When Sr2Hg2CTe (P-6) (at 1.5 GPa) is calculated with GGA-PBE, the volume per atom is 26 Å3/atom.

When hafnium titanium vanadium nitride (HfTiVN3) (P3m1) is calculated with SevenNet-l3i5 (machine-learned potential), the volume per atom is 10 Å3/atom.

When Li3Cd intermetallic (Fm-3m) is calculated with PET-OMat-S (machine-learned potential), the volume per atom is 18 Å3/atom.

When bismuth aluminum oxide (BiAlO3) (R3m) (-3% biaxial strain in the (0001) plane) is calculated with GGA-PBE, the volume per atom is 11 Å3/atom.

We ran SevenNet-l3i5 (machine-learned potential) on gallium vanadium carbide (GaVC2) (P3m1) (+4.5% uniaxial strain along [0001]) and found that its volume per atom is 12 Å3/atom.

We ran GGA-PBEsol on ScPb2PTe6 (Fm-3m) and found that its volume per atom is 31 Å3/atom.

We ran GGA-PBEsol on ordered Ge0.5SiSn0.5C (P3m1) (+0.75% biaxial strain in the (0001) plane) and found that its volume per atom is 16 Å3/atom.

We ran GGA-PBE on SrMn4Cu5Zn2 intermetallic (P4/mbm) and found that its volume per atom is 16 Å3/atom.

We ran PBE+U+D3(BJ) on AgCu3OS (R3m) and found that its volume per atom is 16 Å3/atom.

We ran GGA-PBE on Cd4SnSiO8 (F-43m) and found that its volume per atom is 13 Å3/atom.

When Ir (Fd-3m) is calculated with CHGNet 0.3.0 (machine-learned potential), the volume per atom is 16 Å3/atom. Experiment gives Ir (Fm-3m) a volume of 14.15 Å³/atom (diffraction).

When ordered Cd0.5Zn0.5O (P3m1) is calculated with SevenNet-l3i5 (machine-learned potential), the volume per atom is 15 Å3/atom.

When Ni6BSi2 (P-62m) is calculated with PET-OMat-S (machine-learned potential), the volume per atom is 10 Å3/atom. Experiment gives it a volume of 10.38 Å³/atom (diffraction).

We ran PET-OMat-S+D3(BJ) (machine-learned potential) on niobium pentafluoride (I4/m) and found that its volume per atom is 15 Å3/atom. Measurements on NbF5 (C2/m) find a volume of 14.72 Å³/atom (diffraction).

We ran WC on wurtzite GaSb (P63mc) and found that its volume per atom is 29 Å3/atom.

When Au2ZnGeS4 (I-42m) is calculated with GGA-PBEsol, the volume per atom is 21 Å3/atom.

When Ba2SnO4 (Pnma) (at 6 GPa) is calculated with GGA-PBEsol, the volume per atom is 17 Å3/atom. Measurements on Ba2SnO4 (I4/mmm) at ambient pressure find a volume of 16.17 Å³/atom (diffraction).

When Ti3SiO8 (P2/m) is calculated with SevenNet-l3i5 (machine-learned potential), the volume per atom is 10 Å3/atom.

When Nb2Mo3 intermetallic (I4/mmm) is calculated with optB88-vdW, the volume per atom is 17 Å3/atom.

We ran MEAM (force field) on 2H-silicon carbide (P6_3mc) (at 10 GPa) and found that its volume per atom is 10 Å3/atom. In experiments on SiC (P63mc) at ambient pressure, the volume is 10.34 Å³/atom (diffraction).

When molybdenum rhenium sulfide (MoReS4) (P-6m2) is calculated with rev-vdW-DF2, the volume per atom is 18 Å3/atom.

When tetragonal perovskite lead titanate is calculated with r²SCAN+rVV10 (remark: doubtful: it relaxed to a cell whose proportions differ from the given one's by over 8%), the volume per atom is 13 Å3/atom. In experiments on PbTiO3 (P4mm), the volume is 12.66 Å³/atom (90 K, diffraction).

When ordered GeZr0.5Ti0.5O3 (I4mm) is calculated with MACE-MPA-0 (machine-learned potential), the volume per atom is 14 Å3/atom.

We ran GGA-PBEsol on YTaC2 (R-3m) and found that its volume per atom is 13 Å3/atom.